First-principles data

compound & symmetry & system & functional & atomic volume [Å3/atom] & experiment \\
\hline
Pd3Cu2Ge & Cmmm & - & SOGGA & 13.3 & - \\
BeCN2 & I-42d & at p = 3 GPa & DFT-PBEsol & 9.0 & - \\
PbBrI & R-3m & at p = 1 GPa & DFT (LDA) & 34.2 & - \\
cubic perovskite SrSiO3 & - & uniaxially strained by +3% along [110] & TM & 10.1 & unstrained SrSiO3 (C2/c): volume 14.92 Å³/atom (293 K, diffraction) \\
Pd2TiZrSi4 & P4mm & - & DFT-r2SCAN & 15.5 & - \\
Al2In2NSb3 & R3m & - & DFT-HSE06 & 26.9 & - \\
AgPd2W & P4/mmm & (001)-plane biaxial strain: +1.5% & DFT-r2SCAN & 15.8 & - \\
SnSiO4 & I-4 & - & DFT (LDA) & 15.9 & - \\
Sn2NiRhCa & I-4m2 & - & DFT-r2SCAN & 21.0 & - \\
MgScTiCSn & Pmmm & - & DFT-PBEsol & 16.5 & - \\
Sr2CN2F2 & P-3m1 & uniaxially strained by +1% along [1-100] & optPBE-vdW & 17.3 & - \\
CdIr5 & P4/mmm & - & DFT-PBEsol & 14.8 & - \\